Benchmark for orthorhombic DyMnO3

Volume
- calculated, DFT-r2SCAN: 11.22 Å³/atom
- calculated, r²SCAN+U: 11.32 Å³/atom
- measured: 11.38 Å³/atom (diffraction)

Bulk modulus
- calculated, r²SCAN+U: 177 GPa
- measured: 192 GPa (orthorhombic, 298 K, Birch-Murnaghan fit, K0' free, high-pressure synchrotron XRD)
- measured: 170 GPa (orthorhombic perovskite, 300 K, synchrotron powder XRD in diamond anvil cell)

Highest zone-center phonon (calculated without LO-TO splitting)
- calculated, r²SCAN+U: 625 cm⁻¹
- measured: 613.5 cm⁻¹ (single crystal, polarized micro-Raman at room temperature)